Computed values

2H-copper gallium oxide by DFT (LDA) (remark: doubtful) => hole conductivity effective mass (directional harmonic mean) 3.390 m_0
SnBaGe<sub>3</sub>O<sub>9</sub> (space group P-6c2, #188), +3.6% biaxial strain in the (10-10) plane, other dimensions held by rigid-ion Morse (force field) => E(ε) − E(0) 27.11 meV atom⁻¹, average in-plane stress (tensile positive) 6.933 GPa
Na3SbS4 (space group I-43m) by PET-OMat-S (machine-learned potential) => atomic volume 23.8 Å³ per atom; vs measured: Na3SbS4 (P-421c): volume 23.39 Å³/atom (diffraction)
AlGa<sub>3</sub>N<sub>2</sub>Sb<sub>2</sub> (space group Pmm2, #25) by DFT-PBEsol => density ρ 5.734 g/cm³, average nearest-neighbour interatomic distance 2.149 Å, lattice parameter a 3.275 Å, lattice constant b 3.947 Å, c 11.38 Å, mean bond length between the N site and its 4 nearest neighbours 2.016 Å
Na<sub>4</sub>P<sub>3</sub>Br<sub>3</sub> (space group Imm2, #44) by DFT-PBE => average electron effective mass 0.98 m_0
SnSi<sub>2</sub>O<sub>6</sub> (space group C2, #5), +0.8% biaxial strain in the (001) plane by PET-MAD-S 1.6 (machine-learned potential) => atomic volume 14.4 Å³ per atom
Ga<sub>2</sub>InLuO<sub>6</sub> (space group R3, #146), +1.6% biaxial strain in the (0001) plane by DFT-PBEsol => E(ε) − E(0) 6.238 meV atom⁻¹, average in-plane stress (tensile positive) 5.688 GPa
Bi<sub>4</sub>PO<sub>4</sub>I (space group C2/m, #12) by SevenNet-0 (machine-learned potential) => lowest optical-branch frequency at the BZ center (negative for an imaginary mode) -43.97 cm⁻¹
SnNaP (space group P6<sub>3</sub>mc, #186), +2% biaxial strain in the (10-10) plane by DFT-PBE (remark: without LO-TO splitting) => highest phonon wavenumber at q = 0 (without LO–TO splitting) 303 cm⁻¹
TlSe-type thallium indium disulfide by DFT-r2SCAN => calculated E<sub>g</sub> 1.24 eV; vs measured: TlInS2 (C2/c): band gap 2.2 eV (indirect)
PbCd5S2Se4 (space group Cm) by DFT-PBEsol => average electron effective mass 0.20 m_0
Ba2Fe3AgO6 (space group Fmmm) by PBE+U => calculated E<sub>g</sub> sampled on the k-grid (possibly larger than the full-zone gap, set to 0 when less than 0.1 eV) 1.19 eV
NbBa<sub>2</sub>ScO<sub>6</sub> (space group Amm2, #38) by DFT-PBE => formation enthalpy -3.08 eV atom⁻¹
GeO (germanium monoxide) (space group Pmn2<sub>1</sub>, #31) by HSE06@PBE => calculated minimum vertical band gap 2.657 eV
Zn<sub>3</sub>CdO<sub>4</sub> (space group P3m1, #156) by PBE0@PBE => calculated E<sub>g</sub> 2.30 eV; vs measured: Zn3CdO4 (alloy, P63mc): band gap 2.46 eV (film, near-band-edge luminescence)
InCd<sub>3</sub> (space group Pm-3m, #221) by DFT-PBEsol (remark: without LO-TO splitting) => highest phonon wavenumber at q = 0 (without LO–TO splitting) 123 cm⁻¹